{"compound": "YTi2Al4", "space_group": "I4/mmm, tetragonal", "method": "PBEsol", "compression modulus [GPa]": 100}
{"compound": "Al3BN2P2", "space_group": "P-4m2", "method": "PBEsol", "volume per atom [Å³/atom]": 12.8}
{"compound": "ordered Ta0.25Nb0.75Pd", "space_group": "I4/mmm, tetragonal", "method": "HSE06", "enthalpy of formation [eV atom⁻¹]": -0.37}
{"compound": "Au2AgZn", "space_group": "R-3m, rhombohedral", "system": "fixed Au2AgAl cell", "method": "HSE06", "density of states within about 0.2 eV of the Fermi energy [states/eV per atom]": 0.216, "mean Fermi velocity ⟨vF⟩ [10⁵ m/s]": 13.40}
{"compound": "K2ScBiTe4", "space_group": "P2/m, monoclinic", "method": "mBEEF", "direction-averaged hole mass mh (harmonic mean) [m0]": 0.683}
{"compound": "HfAuAl", "space_group": "P-6m2", "method": "r2SCAN", "density of states within about 0.2 eV of the Fermi energy [states/eV per atom]": 0.441, "mean Fermi velocity ⟨vF⟩ [10⁵ m/s]": 5.553, "energy difference ΔE with respect to the F-43m phase [meV per atom]": 8.74}
{"compound": "Li2ClI", "space_group": "I-42d", "system": "-3% biaxial strain in the (001) plane", "method": "evGW0@PBEsol", "calculated smallest valence-to-conduction band gap at the same k-point [eV]": 6.914}
{"compound": "TiGeO4", "space_group": "Cmmm, orthorhombic", "system": "at a pressure of 5 GPa", "method": "r2SCAN", "volume per atom [Å³/atom]": 9.7}
{"compound": "LaCuSe2", "space_group": "C2/m, monoclinic", "method": "r2SCAN", "remark": "without LO-TO splitting", "maximum zone-center phonon frequency (no LO-TO splitting) [cm⁻¹]": 194}
{"compound": "ordered KSe0.5S0.5", "space_group": "P6_3mc, hexagonal", "method": "optPBE-vdW", "electron effective mass [m0]": 0.56}
{"compound": "La2ZnHfO6", "space_group": "R-3, rhombohedral", "method": "PBEsol", "enthalpy of formation [eV atom⁻¹]": -3.09}
{"compound": "MgTiCu4", "space_group": "F-43m, cubic", "method": "PBEsol", "compression modulus [GPa]": 132}
{"compound": "Ba2ZrSnO6", "space_group": "Fm-3m", "system": "at 1.5 GPa", "measured": "BaZr0.5Sn0.5O3 (alloy, Pm-3m) at ambient pressure: band gap 4.2 eV (UV-vis diffuse reflectance at room temperature)", "method": "r2SCAN+rVV10", "calculated band gap [eV]": 5.01}
{"compound": "BaBiSbO6", "space_group": "P312, trigonal", "system": "fixed BaBiAsO6 cell", "method": "AM05", "mean high-frequency relative permittivity": 3.734, "isotropically averaged refractive index n(λ → ∞)": 1.932, "refractive index difference ne − no": -0.176}
{"compound": "CsHgSb", "space_group": "R3m, rhombohedral", "method": "PBEsol", "remark": "without LO-TO splitting", "maximum zone-center phonon frequency (no LO-TO splitting) [cm⁻¹]": 126}
{"compound": "Sr2Cr3As2O2", "space_group": "I-4m2", "method": "MACE-MPA-0 (machine-learned potential)", "volume per atom [Å³/atom]": 17.5}
{"compound": "LuBiO3", "space_group": "R-3", "system": "at 4 GPa", "method": "r2SCAN", "unit cell dimension a [Å]": 5.886, "lattice constant c [Å]": 14.27, "density ρ [g/cm3]": 10.05, "avg. NN distance rNN [Å]": 2.189, "shortest Lu–neighbor distance in the first coordination shell [Å]": 2.172, "longest Lu bond length in the first coordination shell [Å]": 2.281}
{"compound": "Zr4GaC2P", "space_group": "P-6m2, hexagonal", "method": "PBEsol", "enthalpy of formation [eV atom⁻¹]": -0.98}
{"compound": "ZrNbAl4", "space_group": "F-43m, cubic", "method": "PET-OMat-S (machine-learned potential)", "volume per atom [Å³/atom]": 16.9}
{"compound": "BaCuIn5", "space_group": "P4/mmm", "method": "PBEsol", "density of states within about 0.2 eV of the Fermi energy [states/eV per atom]": 0.487}
{"compound": "Lu2Ti2O7", "space_group": "C2/m", "measured": "Lu2Ti2O7 (Fd-3m): density 7290 kg/m³", "method": "r2SCAN", "unit cell dimension a [Å]": 6.603, "b lattice parameter [Å]": 9.220, "lattice constant c [Å]": 5.218, "density ρ [g/cm3]": 5.937, "avg. NN distance rNN [Å]": 1.893, "β (conventional cell) [degrees]": 100.9}
{"compound": "ordered Mg0.75Cd0.25S", "space_group": "P-43m, cubic", "system": "-2.25% uniaxial deformation along [001]", "method": "PBEsol", "volume per atom [Å³/atom]": 23.0}
{"compound": "BaMg2O3", "space_group": "Immm", "method": "WC", "calculated band gap [eV]": 3.15}
{"compound": "SrIn2P2", "space_group": "R-3m, rhombohedral", "method": "PBEsol", "compression modulus [GPa]": 56}
{"compound": "TiCuIn", "space_group": "P6_3/mmc, hexagonal", "method": "mBEEF", "volume per atom [Å³/atom]": 16.4}
{"compound": "ordered Mg0.8Zn0.2Se", "space_group": "R3m, rhombohedral", "method": "SevenNet-l3i5 (machine-learned potential)", "remark": "without LO-TO splitting", "maximum zone-center phonon frequency (no LO-TO splitting) [cm⁻¹]": 309}
{"compound": "InGa5NPBi4", "space_group": "Pmm2, orthorhombic", "system": "fixed InGa5NPSb4 cell", "method": "PBEsol", "density of states within about 0.4 eV of the Fermi energy [states/eV per atom]": 0.127}
{"compound": "CuMnAs", "space_group": "P4/nmm, tetragonal", "method": "r2SCAN", "remark": "not the ground state; doubtful: it relaxed to a cell whose proportions differ from the given one's by over 8%; without LO-TO splitting", "maximum zone-center phonon frequency (no LO-TO splitting) [cm⁻¹]": 223}
{"compound": "TaHfSe4", "space_group": "P2/m, monoclinic", "method": "HSE06+D3(BJ)", "volume per atom [Å³/atom]": 21.7}
{"compound": "Si5C", "space_group": "P3m1", "system": "at 2 GPa", "method": "HSEsol", "lowest optical phonon frequency at Γ (imaginary shown as negative) [cm⁻¹]": 101.7}
{"compound": "InGa2Sn", "space_group": "P4/mmm, tetragonal", "method": "HSE06", "density of states within about 0.2 eV of the Fermi energy [states/eV per atom]": 0.402, "elastic modulus C11 [GPa]": 57.94, "elastic modulus C12 [GPa]": 38.12, "elastic modulus C13 [GPa]": 35.98, "elastic modulus C33 [GPa]": 93.90, "elastic modulus C44 [GPa]": -0.12}
{"compound": "HfSe5", "space_group": "Cmcm, orthorhombic", "method": "r2SCAN+D3(BJ)", "highest Γ-point phonon frequency of the simulation cell [cm⁻¹]": 299.4}